Simulation summary

formula  space group  functional  result  measured
Cd3As2  I41/acd  RPBE  unit-cell parameter a 13.067 Å; c-axis length 26.308 Å  a = 12.67, c = 25.48 Å (α, body-centered tetragonal, single crystal, X-ray Weissenberg photographs)
hexagonal CrH  P63/mmc, #194  rVV10  unit-cell parameter a 2.688 Å; c-axis length 4.369 Å  a = 2.719, c = 4.433 Å (powder, 8 K, neutron diffraction)
hcp Sc  P63/mmc, #194  LAK  unit-cell parameter a 3.315 Å; c-axis length 5.398 Å  a = 3.308, c = 5.267 Å (close-packed hexagonal)
perovskite GdMnO3  -  HSEsol  unit-cell parameter a 5.838 Å; b-axis lattice constant 7.332 Å; c-axis length 5.278 Å  a = 5.866, b = 7.431, c = 5.318 Å (diffraction, on the paper's own axes)
TlBiTe2  R-3m  PBE+D3  unit-cell parameter a 4.511 Å; c-axis length 23.332 Å  a = 4.526, c = 23.12 Å (X-ray diffraction)
cubic TbN  Fm-3m, #225  revTPSS  unit-cell parameter a 4.920 Å  a = 4.936 Å (NaCl type)
PtPb  P63/mmc  r2SCAN0  unit-cell parameter a 4.270 Å; c-axis length 5.479 Å  a = 4.26, c = 5.47 Å (diffraction)
B1 CrN  -  B3LYP  unit-cell parameter a 4.183 Å  a = 4.14 Å (X-ray diffraction)
cubic Dy2O3  Ia-3, #206  rVV10  unit-cell parameter a 10.720 Å  a = 10.665 Å (X-ray powder diffraction)
chernovite-(Y) (YAsO4)  -  DFT (LDA)  unit-cell parameter a 6.977 Å; c-axis length 6.230 Å  a = 7.039, c = 6.272 Å (chernovite, single crystal)
CoSn-type RhPb  -  optB88-vdW  unit-cell parameter a 5.758 Å; c-axis length 4.511 Å  a = 5.678, c = 4.428 Å (diffraction)
ZrMo2 Laves phase  -  rev-vdW-DF2  unit-cell parameter a 7.570 Å  a = 7.59 Å (C15 Laves, polycrystal)
monoclinic Ba2B6O9(OH)4  P21, #4  DFT-PBE  unit-cell parameter a 6.935 Å; b-axis lattice constant 8.794 Å; c-axis length 8.591 Å; β 100.96 °  -
La2ZrS5  Pnma  BLYP  unit-cell parameter a 12.032 Å; b-axis lattice constant 8.257 Å; c-axis length 7.641 Å  a = 11.478, b = 8.201, c = 7.38 Å (100 K, diffraction, on the paper's own axes)
cubic Mn3Si  Fm-3m, #225  rev-vdW-DF2  unit-cell parameter a 5.589 Å  a = 5.722 Å (cubic DO3 (ordered Fe3Al type), powder X-ray diffraction)
euclase (BeAlSiO4(OH))  -  BLYP  unit-cell parameter a 4.707 Å; b-axis lattice constant 14.598 Å; c-axis length 4.853 Å; β 100.52 °  c = 4.633 Å (euclase, monoclinic, single crystal, 300 K, P21/a setting, single-crystal XRD, on the paper's own axes)
orthorhombic SrBi2Nb2O9  -  vdW-DF3-opt2  unit-cell parameter a 24.884 Å; b-axis lattice constant 5.562 Å; c-axis length 5.565 Å  a = 25, b = 5.506, c = 5.506 Å (diffraction, on the paper's own axes)
Sc5Sn3  P63/mcm  vdW-DF-cx  unit-cell parameter a 8.360 Å; c-axis length 6.015 Å  a = 8.35, c = 6.055 Å (diffraction)
Pd  Fm-3m  r2SCAN0  unit-cell parameter a 3.898 Å  a = 3.89 Å (fcc)
C15 LaIr2  -  revPBE  unit-cell parameter a 7.771 Å  a = 7.686 Å (C15 Cu2Mg type)
filled skutterudite LaFe4Sb12  -  LAK  unit-cell parameter a 9.514 Å  a = 9.139 Å
L12 HfRh3  -  DFT (r2SCAN)  unit-cell parameter a 3.912 Å  a = 3.912 Å (Cu3Au type)
C15 HfMo2  -  revPBE  unit-cell parameter a 7.605 Å  a = 7.55 Å (diffraction)
B2 LaMg  Pm-3m, #221  vdW-DF3-opt2  unit-cell parameter a 3.928 Å  a = 3.97 Å (CsCl type)